{"compound": "As2SSe2", "space_group": "R-3m, #166", "method": "r2SCAN+D3(BJ)", "electron effective mass m* [m_e]": 0.15}
{"compound": "In3NP2", "space_group": "Imm2, #44", "system": "(1 0 0) surface, 7.9 Å film", "method": "LDA", "ionization energy [eV]": 5.42}
{"compound": "Ca2Zn3GaGe4", "space_group": "P-4m2, #115", "system": "neutral Zn(Ge) (site 3 of 3), 30-atom cell", "method": "optPBE-vdW", "mean density of states in a window of roughly ±0.4 eV centred on EF [states/eV per atom]": 0.284}
{"compound": "FrAlGe", "space_group": "P4/nmm, #129", "system": "(1 0 1) surface, 7.9 Å film", "method": "HSE06", "mean density of states in a window of roughly ±0.2 eV centred on EF [states/eV per atom]": 0.075}
{"compound": "Li2MgZrSe2S2", "space_group": "P2/m, #10", "method": "TASK", "direction-averaged hole mass mh (harmonic mean) [m_e]": 0.574}
{"compound": "MoSi2C3", "space_group": "P6_3mc, #186", "system": "neutral C(Si) (site 1 of 2), 48-atom cell", "method": "HISS", "mean density of states in a window of roughly ±0.4 eV centred on EF [states/eV per atom]": 0.204}
{"compound": "Sr2SbBr", "system": "(001) film, about 10 Å thick ({100} on the underlying cubic axes)", "method": "r2SCAN", "conduction band minimum below the vacuum level [eV]": 2.55}
{"compound": "Hg2Zn3S5", "space_group": "Imm2, #44", "system": "(0 1 0) surface, 9.9 Å film", "method": "HSE06", "average nearest-neighbor distance [Å]": 2.371, "z_max − z_min of the slab's atomic positions [Å]": 8.030, "closest atom–atom distance [Å]": 2.331}
{"compound": "RbNbAsO5Cl", "space_group": "P4/nmm, #129", "system": "neutral V(Rb), 36-atom cell", "method": "r2SCAN", "total magnetic moment per cell [μB]": 1, "maximum local spin moment [μB]": 0.199}
{"compound": "Hf3ZrO", "space_group": "Pm-3m, #221", "method": "r2SCAN", "lattice parameter along the a axis [Å]": 4.507}
{"compound": "CuAu-ordered CuInS2", "space_group": "P-4m2, #115", "system": "Ir(In), 1 in 8", "method": "r2SCAN", "lattice parameter along the a axis [Å]": 3.902, "unit cell dimension c [Å]": 5.467, "average nearest-neighbor distance at the 4-coordinate dopant site [Å]": 2.318, "relative variation of the volume per atom [%]": -1.902}
{"compound": "In2Al2NP3", "space_group": "P3m1, #156", "system": "neutral V(In) (next to 3 N and 1 P), 32-atom cell", "method": "r2SCAN", "average outward relaxation of the first-neighbor shell around the defect [Å]": 0.241, "maximum host-atom displacement [Å]": 0.406}
{"compound": "RhCu5", "system": "(010) film, about 7 Å thick", "method": "PBEsol", "mean density of states in a window of roughly ±0.2 eV centred on EF [states/eV per atom]": 0.573}
{"compound": "InGaAl8As4Sb6", "space_group": "Pm", "method": "revTPSS", "median optical transition energy [eV]": 3.777}
{"compound": "CoNi2Cu", "space_group": "P4/mmm, #123", "system": "(1 1 0) surface, 5.2 Å film", "method": "LDA", "remark": "doubtful: it includes the strain energy of another functional's geometry", "surface energy [J/m^2]": 3.19}
{"compound": "Mg2Si", "space_group": "Fm-3m, #225", "method": "r2SCAN", "V/N [Å3/atom]": 21.1, "lab value": "volume = 21.22 Å³/atom (diffraction)"}
{"compound": "Ta3W2Ru", "space_group": "P4/mmm", "method": "PET-OMAD-S (machine-learned potential)", "formation energy per atom [eV/atom]": -0.21}
{"compound": "Hf4In2BN", "space_group": "P-3m1, #164", "method": "BEEF-vdW", "mean density of states in a window of roughly ±0.4 eV centred on EF [states/eV per atom]": 0.391}
{"compound": "B5PAs3Sb", "space_group": "R3m, #160", "system": "(11-20) surface, 6.8 Å film", "method": "PBEsol", "conduction band minimum below the vacuum level [eV]": 4.85}
{"compound": "YSeF", "space_group": "P4/nmm, #129", "system": "neutral V(F), 24-atom cell", "method": "r2SCAN", "total magnetic moment per cell [μB]": 1, "maximum local spin moment [μB]": 0.059}
{"compound": "Ru15Rh", "space_group": "Amm2, #38", "method": "r2SCAN", "mean density of states in a window of roughly ±0.4 eV centred on EF [states/eV per atom]": 0.797}
{"compound": "IrSi", "space_group": "P2_1/c, #14", "method": "BEEF-vdW", "remark": "doubtful: it includes the strain energy of another functional's geometry", "formation energy per atom [eV/atom]": -0.61, "lab value": "IrSi (Pnma): formation enthalpy = -134 kJ/mol (298 K)"}
{"compound": "Pd2B", "space_group": "Pnnm, #58", "system": "Al(B), 1 in 8", "method": "HSE06", "mean density of states in a window of roughly ±0.4 eV centred on EF [states/eV per atom]": 0.210}
{"compound": "UFe2B6", "space_group": "Immm", "method": "PBEsol", "mean density of states in a window of roughly ±0.4 eV centred on EF [states/eV per atom]": 0.748, "degree of spin polarisation around EF [%]": 18.60, "maximum local spin moment [μB]": 0.743}